## β-YDS in #12, substitutional calcium on the yttrium site (CaY), substitution level 1/6
DD-RSH-CAM results
calculated largest eigenvalue gap in the neighborhood of the Fermi level: 5.812 eV
calculated E_LUMO − E_HOMO: 1.659 eV
total spin moment per cell: 1 Bohr magnetons
maximum local spin moment: 0.370 Bohr magnetons

## YTiNO2 in #24
TASK results
calculated largest eigenvalue gap in the neighborhood of the Fermi level: 2.048 eV
calculated E_LUMO − E_HOMO: 2.048 eV

## gadolinium orthoaluminate perovskite in #62
DD-PBE0 results
calculated largest eigenvalue gap in the neighborhood of the Fermi level: 7.243 eV
calculated E_LUMO − E_HOMO: 7.243 eV
maximum local spin moment: 6.929 Bohr magnetons
experimental value: optical gap = 7.08 eV (host exciton energy), ordered moment = 6.1 μB (for Gd, below 0.83 of the Néel temperature, neutron diffraction)

## Ga3AlN3P in #6, substitutional silicon on the gallium site (SiGa) (site 1 of 3), substitution level 1/12
HSE06 results
calculated largest eigenvalue gap in the neighborhood of the Fermi level: 0.680 eV
calculated E_LUMO − E_HOMO: 0.000 eV